Computed values

We ran revTPSS on WSn3S2Se6 (P3m1) and found that its D(E) averaged from about 0.4 eV below to about 0.4 eV above E_F is 0.228 states/eV per atom. We ran r2SCAN+rVV10 on Ca2Ag2ZnNi7 (Pm) and found that its D(E) averaged from about 0.4 eV below to about 0.4 eV above E_F is 0.946 states/eV per atom. When MgLa3N (Pmmm) (-3% biaxial strain in the (010) plane) is calculated with v2-sregTM, the D(E) averaged from about 0.2 eV below to about 0.2 eV above E_F is 1.022 states/eV per atom. We ran r2SCAN+D3(BJ) on C8H21NO4Te (P-1) (remark: doubtful: it includes the strain energy of another functional's geometry) and found that its ΔH_f is -0.36 eV per atom. We ran GGA-PBEsol on Ga7P4Sb3 (R3m) (-0.75% biaxial strain in the (11-20) plane) and found that its total energy per atom referenced to zero strain is 1.341 meV per atom and its mean biaxial stress (tension positive) is -1.096 GPa. When TaMoN2 (Pmma) is calculated with r²SCAN, the theoretical density is 12.27 g/cm3, the mean distance to the closest neighbouring atom is 2.183 Å, the cell length a is 5.553 Å, the unit cell dimension b is 2.933 Å, the c is 5.068 Å and the mean distance between the molybdenum site and the 6 closest atoms is 2.188 Å. We ran HSE on AlB2 (P6/mmm) and found that its D(E) averaged from about 0.2 eV below to about 0.2 eV above E_F is 0.105 states/eV per atom. We ran GGA-PBEsol on Mn8N (Fm-3m) (remark: doubtful; without LO-TO splitting) and found that its highest-frequency Γ mode without LO–TO splitting is 649 cm-1. We ran r²SCAN on alpha′-Ag3In (Pm-3m) (-1.2% uniaxial strain along [110]) and found that its theoretical density is 9.934 g/cm3, its mean distance to the closest neighbouring atom is 2.926 Å, its minimum first-shell distance around Ag is 2.926 Å, its longest center-to-vertex distance in the Ag coordination polyhedron is 2.971 Å and its strain averaged over the two transverse directions is 0.511 %. When Eu2SnSeTe2 (Imm2) is calculated with SevenNet-0 (machine-learned potential), the ΔE vs. Immm order is -3.405 meV per atom. When Zn4S2SeTe (P4/mmm) is calculated with HSE, the calculated VBM–CBM gap is 0.00 eV. We ran GGA-PBEsol on TiNiCu4Al2 (Pmmm) (+2% biaxial strain in the (010) plane, other dimensions held) and found that its D(E) averaged from about 0.2 eV below to about 0.2 eV above E_F is 0.611 states/eV per atom, its total energy per atom referenced to zero strain is 9.904 meV per atom and its mean biaxial stress (tension positive) is 6.005 GPa. When MgBeSi2As4 (I-4) (-1% biaxial strain in the (001) plane) is calculated with DFT-LDA, the calculated minimum direct band gap is 1.015 eV. We ran DFT-LDA on CsLiCdF6 (P-31c) (remark: doubtful: it includes the strain energy of another functional's geometry) and found that its ΔH_f is -2.13 eV per atom. We ran rev-vdW-DF2 on Hf2PtS2Se4 (Cm) (-1% uniaxial strain along [001]) and found that its total energy per atom referenced to zero strain is 0.181 meV per atom and its uniaxial stress (tension positive) is -0.216 GPa. We ran PET-OMAD-S (machine-learned potential) on BaRhIrSn2 (I-4m2) (+2.4% biaxial strain in the (100) plane) and found that its total energy per atom referenced to zero strain is 9.120 meV per atom and its mean biaxial stress (tension positive) is 2.421 GPa. We ran HSE06+D3(BJ) on C5H4N2O2 (P21/m) (at 1 GPa) and found that its calculated VBM–CBM gap is 4.34 eV. We ran SCAN on KLaSn2O6 (P4/mmm) (remark: doubtful) and found that its hole conductivity effective mass (directional harmonic mean) is 1.994 m₀. We ran r2SCAN+D3(BJ) on beta-acetonitrile (C2H3N) (Cmc21) (at 3 GPa) and found that its hole conductivity effective mass (directional harmonic mean) is 1.379 m₀. We ran DFT-LDA on RaCrS2 (P4/nmm) and found that its ΔH_f is -1.27 eV per atom. When Lu3ScGe4 (Cm) (+2% biaxial strain in the (010) plane, other dimensions held) is calculated with r²SCAN (remark: doubtful), the total energy per atom referenced to zero strain is 11.21 meV per atom. When unstrained VB2 (P6/mmm) is measured, the volume is 7.82 Å³/atom (diffraction). When hexagonal VB2 (-1.6% biaxial strain in the (0001) plane) is calculated with LAK, the average volume per atom is 7.7 A^3/atom. When Zr2NiSi (Amm2) is calculated with PBEsol+DMFT, the max. long-lived d moment (PM state) is 0.078 μ_B, the max. d-shell μ_inst is 1.048 μ_B and the m*/m_band is 1.079. We ran HSE06+D3(BJ) on NbSe2 (Fmm2) and found that its D(E) averaged from about 0.2 eV below to about 0.2 eV above E_F is 0.691 states/eV per atom and its average band velocity magnitude at E_F is 3.329 10⁵ m/s.